First-principles data

According to GGA-PBEsol, RbCeOSe (space group Pmm2) (under biaxial strain of +2.4% in the (001) plane) has a longest distance from O to its first shell of neighbours of 2.192 Å and a strain normal to the (001) plane of -3.489 %. According to MACE-MPA-0 (machine-learned potential), MgZn2O3 (space group P3m1) (using the CdZn2O3 cell parameters) has a shear modulus (Hill average) of 42.01 GPa, a Young's modulus (Hill average) of 103.7 GPa, an elastic constant C11 of 127.9 GPa, an elastic constant C12 of 44.31 GPa, an elastic constant C13 of 26.47 GPa and an elastic constant C33 of 135.2 GPa. At the r2SCAN+rVV10 level, HfPtSe4 (space group P2/m) shows a calculated band gap of 0.26 eV. At the r2SCAN+D3(BJ) level, silicon carbide (SiC) (space group P6_3/mmc) shows a volume of 8.2 Å³/atom. Experimentally, SiC (R3m) has a volume of 10.33 Å³/atom (diffraction). According to GGA-PBEsol, Cu2InAlO4 (space group P2/m) (ε_[010] = +1.5%, uniaxial) has a lattice constant a of 5.388 Å, a lattice constant b of 3.106 Å, a lattice constant c of 5.958 Å, a density of 5.831 g/cm³, a mean distance to the nearest neighbour of 1.883 Å and a shortest distance from Al to its first shell of neighbours of 1.894 Å. At the SCAN level, an isolated sheet of SnPS3 shows an ionization energy of 6.04 eV. According to DFT-LDA, L10 FePt (space group P4/mmm) has a net moment of 1.60 μB/atom. Measurements on it find a net moment of 1.7 μB/atom. At the GGA-PBEsol level, gamma-TiAl (space group P4/mmm) shows an elastic constant C13 of 91.48 GPa, an elastic constant C33 of 176.9 GPa, an elastic constant C44 of 121.0 GPa, a Drude plasma energy (mean over directions) of 4.918 eV, a Drude plasma energy (in the basal plane) of 5.094 eV and a Drude plasma energy (along c) of 4.546 eV. At the GGA-PBE level, ψ-Au3In2 shows a lattice constant a of 4.696 Å, a lattice constant c of 5.761 Å, a density of 12.38 g/cm³, a mean distance to the nearest neighbour of 2.835 Å, a shortest distance from In to its first shell of neighbours of 2.812 Å and a longest distance from In to its first shell of neighbours of 3.409 Å. When it is measured, a = 4.537, c = 5.659 Å (X-ray diffraction). At the PET-MAD-S 1.6 (machine-learned potential) level, Cs2LiAsI6 (space group P4/mmm) (under biaxial strain of +2% in the (001) plane) shows a volume of 41.5 Å³/atom. At the GGA-PBEsol level, otavite (cadmium carbonate) (under biaxial strain of +3% in the (0001) plane) shows a strain normal to the (0001) plane of -4.443 %. According to GGA-PBEsol, C15 CaIr2 (space group Fd-3m) has an energy of formation of -0.41 eV/atom. At the GGA-PBE level, InGaAl2O6 (space group Cm) (+3% biaxial strain in the (010) plane) shows a calculated smallest direct gap of 2.549 eV. At the GGA-PBEsol level, InGaAsSb (space group R3m) (using the InGaPSb cell parameters) shows a density of states within about 0.2 eV of the Fermi level of 0.109 states/eV per atom. According to DFT-LDA, an isolated sheet of In3GaSe3S (biaxial in-plane strain ε = +2.4%) (remark: doubtful) has a hole mass (harmonic mean over directions) of 2.596 m_e. At the MACE-MPA-0+D3(BJ) (machine-learned potential) level, CaPb2Ti3O9 (space group P4mm) shows an energy of formation of -2.79 eV/atom.